Ba2CuAgCd2S5 (Cm), +1.5% biaxial strain in the (001) plane / PBEsol / lowest ω_opt(Γ) (< 0 if imaginary): 39.34 cm-1
NbAu5 (Cmmm), -2.4% uniaxial strain along [001] / HSE06 (remark: without LO-TO splitting) / top zone-centre optical mode: 169 cm-1
Zn4Se3Te (R3m) / LDA / atomic volume: 23.2 Å³/atom
RbCu3Se2 (P-3m1) / r2SCAN (remark: without LO-TO splitting) / top zone-centre optical mode: 339 cm-1
In3Ga2PAs4 (Imm2) / PET-OMat-S (machine-learned potential) / GH: 30.25 GPa / E_VRH: 76.46 GPa / Poisson's ratio from the Hill-averaged bulk and shear moduli: 0.264 / calculated Vickers hardness (empirical relation): 4.568 GPa / longitudinal wave speed cL in a polycrystal: 4.305 km s⁻¹ / transverse wave speed cT in a polycrystalline solid: 2.439 km s⁻¹
inverse spinel Fe3O4, at 20 GPa / r2SCAN (remark: without LO-TO splitting) / top zone-centre optical mode: 716 cm-1; vs experiment: Fe3O4 (magnetite (inverse spinel), Fd-3m) at ambient pressure: highest zone-centre phonon = 667 cm⁻¹ (micro-Raman)
CdHgZn5S7 (R3m) / r²SCAN+D4 / atomic volume: 20.9 Å³/atom
Ba2HfS2Se2 (I4/mmm) / WC / computed band gap Eg: 0.67 eV
NiS6F2 (C2/m) / rVV10 / lowest ω_opt(Γ) (< 0 if imaginary): 51.91 cm-1
ZnLi3 (Pm-3m) / LDA / lowest ω_opt(Γ) (< 0 if imaginary): 193.8 cm-1
SrAgSb (P-6m2) / SCAN / electronic DOS in a window of about ±0.2 eV centered on the Fermi energy: 0.188 states/eV per atom / Fermi velocity averaged over the Fermi surface: 3.851 10⁵ m/s
HgSnSbBi (R3m) / PET-OMat-S (machine-learned potential) (remark: without LO-TO splitting) / top zone-centre optical mode: 151 cm-1
B-Ta2O5 (C2/c) / HSE06 / mean interatomic distance between tantalum and its 6 nearest neighbouring atoms: 1.998 Å
Cs2Ag2HfSe2S2 (C2) / PBEsol / K0: 25 GPa
BeCa2O3 (Imm2) / WC / CBM effective mass: 1.01 m₀
LuTaP2 (P63/mmc) / HISS / atomic volume: 17.8 Å³/atom
CsRb2Ir3S6 (Cm), +2% biaxial strain in the (001) plane / r2SCAN / lowest ω_opt(Γ) (< 0 if imaginary): 70.94 cm-1
BaCaAu4Si4 (Cmmm) / r2SCAN / atomic volume: 20.1 Å³/atom
Ti2Ag (I4/mmm) / r2SCAN (remark: without LO-TO splitting) / top zone-centre optical mode: 294 cm-1
Mg2SeTe (I-42d), +1.5% biaxial strain in the (100) plane, other dimensions held / HSE06 / computed minimum direct band gap: 3.091 eV
Sn2GeSi (P-4m2), -1.5% biaxial strain in the (001) plane, other dimensions held / PET-OMAD-S (machine-learned potential) / strain energy per atom: 4.789 meV atom⁻¹ / average of the two in-plane principal stresses (tension taken as positive): -1.897 GPa
SrAgZn2Si2 (P-3m1) / r2SCAN / electronic DOS in a window of about ±0.2 eV centered on the Fermi energy: 0.455 states/eV per atom / orientationally averaged unscreened plasma frequency: 4.341 eV / in-plane Drude plasma frequency: 4.246 eV / intraband plasma frequency ωp (E ∥ c): 4.527 eV / (ρλ)_avg over directions: 15.42 10⁻¹⁶ Ω m² / in-plane ρ0 × λ (⊥ c): 15.62 10⁻¹⁶ Ω m²
Ga2Al2As3Sb (C2) / PET-OMAD-S+D3(BJ) (machine-learned potential) / GH: 35.80 GPa / E_VRH: 90.93 GPa / Poisson's ratio from the Hill-averaged bulk and shear moduli: 0.270 / calculated Vickers hardness (empirical relation): 5.406 GPa / longitudinal wave speed cL in a polycrystal: 4.878 km s⁻¹ / transverse wave speed cT in a polycrystalline solid: 2.739 km s⁻¹
Si4C3Ge (Pmm2) / HSE06 / electronic DOS in a window of about ±0.2 eV centered on the Fermi energy: 0.077 states/eV per atom
Cs2HgClBr3 (Immm) / r2SCAN / computed band gap Eg: 1.60 eV
tetragonal perovskite SrHfO3, -1.5% biaxial strain in the (110) plane / LDA / computed minimum direct band gap: 4.025 eV; vs experiment: SrHfO3 (Pnma): band gap = 6.1 eV (film, spectroscopic ellipsometry)
CdZnHg2STe3 (Amm2), -0.8% biaxial strain in the (001) plane / B3PW91 / computed minimum direct band gap: 1.008 eV
Ta2NiSi2 (Immm) / RPA@r²SCAN / enthalpy of formation: -0.61 eV/atom
BeHg3S2Se2 (Fmm2) / r²SCANh / computed band gap Eg: 1.06 eV
ScAgSn (F-43m) / HSE06 / enthalpy of formation: -0.48 eV/atom
NiCo2Al3 (P4/mmm) / r2SCAN / lowest ω_opt(Γ) (< 0 if imaginary): 167.7 cm-1
BaCaMo4O8 (Amm2) / HISS+SOC / electronic DOS in a window of about ±0.4 eV centered on the Fermi energy: 0.205 states/eV per atom